crystal, symmetry, case, method, calculated band gap [eV], measured
Ag2H2PCl, Pm, "+1% biaxial strain in the (100) plane, other dimensions held", PBE+D3(BJ), 0.83, -
BeCd3S2Se2, P3m1, (11-20) plane strained biaxially by -0.5%, HSE06@PBE, 1.82, -
TaWN2, P-6m2, -, rev-vdW-DF2, 0.00, -
GaS, F-43m, -, DFT (LDA), 0.00, GaS (P63/mmc): band gap 2.5 eV
Ge4SSe2Te, Pm, -, HSE06@PBE, 1.00, -
ScGaAlN3, I4mm, (001) plane strained biaxially by -1%, DFT-PBEsol, 0.68, -
ordered Mg0.75Zn0.25O, Pmm2, (010) plane strained biaxially by +0.75%, DFT-PBE, 1.87, -
fluorite TiO2, Fm-3m, -, GW (G₀W₀@PBE), 2.31, "TiO2 (anatase, I41/amd): band gap 3.2 eV"
TaSnSe4, P-6m2, -, PBE+D3(BJ), 0.00, -
Rh3Al, P-6m2, fixed Co3Al cell, LAK, 0.00, -
Ta6AuAg, Pm-3, -, MS2, 0.00, -
InAlPAs, Pmm2, (001) plane strained biaxially by -0.75%, HSE06@PBE, 1.72, -